Calculated properties

Hf$_6$TeSe$_3$ (Amm2), +0.5% biaxial strain in the (001) plane / r2SCAN+D3(BJ) / unit-cell parameter a: 5.071 angstrom / lattice parameter b: 5.070 angstrom / c-axis length: 17.29 angstrom / ρ: 10.72 g/cm3 / average nearest-neighbour interatomic distance: 2.765 angstrom / shortest bond length from Te to its first coordination sphere: 2.885 angstrom
NaNCO (R3m), at 7.5 GPa / DFT (LDA) / atomic volume: 11 Å^3/atom; vs measured: NaNCO (R3m) at ambient pressure: volume = 13.93 Å³/atom (diffraction)
LiAgGa$_2$S$_4$ (lithium silver gallium sulfide) (I$\bar{4}$2m) / BEEF-vdW / calculated band gap E$_g$: 1.5 eV
CsH2I (Pmmn) / DFT (r2SCAN) / conduction-band effective mass: 1.19 m0
NaRbKAs (sodium rubidium potassium arsenide) (F$\bar{4}$3m) / PET-MAD-S 1.6 (machine-learned potential) / atomic volume: 33 Å^3/atom
BaPt$_3$ intermetallic (R$\bar{3}$m) / DFT (PBEsol) / incompressibility: 88 GPa
TaNbV$_2$O$_{10}$ (tantalum niobium vanadium oxide) (Amm2) / SevenNet-0 (machine-learned potential) / atomic volume: 16 Å^3/atom
TiMoS$_4$ (titanium molybdenum sulfide) (R3m) / rVV10 / formation energy per atom: -1.1 eV atom⁻¹